How well do first-principles methods describe SrCd (Pm-3m)?

### Volume
| source | value | notes |
|---|---|---|
| SevenNet-l3i5 (machine-learned potential) | 33.94 Å³/atom | calculated |
| DFT (PBE) | 33.66 Å³/atom | calculated |
| DFT-LDA | 29.71 Å³/atom | calculated |
| PBE+SOC | 32.78 Å³/atom | calculated |
| CHGNet 0.3.0 (machine-learned potential) | 33.87 Å³/atom | calculated |
| PBE+D3(BJ) | 31.97 Å³/atom | calculated |
| DFT (PBEsol) | 31.48 Å³/atom | calculated |
| RPBE | 33.1 Å³/atom | calculated |
| SCAN | 32.29 Å³/atom | calculated |
| PET-OMat-S (machine-learned potential) | 33.8 Å³/atom | calculated |
| vdW-DF-cx | 31.04 Å³/atom | calculated |
| r2SCAN meta-GGA | 32.98 Å³/atom | calculated |
| MACE-MPA-0 (machine-learned potential) | 33.95 Å³/atom | calculated |
| revPBE | 35.26 Å³/atom | calculated |
| experiment | 32.07 Å³/atom | diffraction |

### Lattice constant a
| source | value | notes |
|---|---|---|
| DFT (PBEsol) | 3.978 Å | calculated |
| r2SCAN meta-GGA | 4.041 Å | calculated |
| DFT (PBE) | 4.068 Å | calculated |
| experiment | 4.011 Å | CsCl type |
| experiment | 4.003 Å | cubic |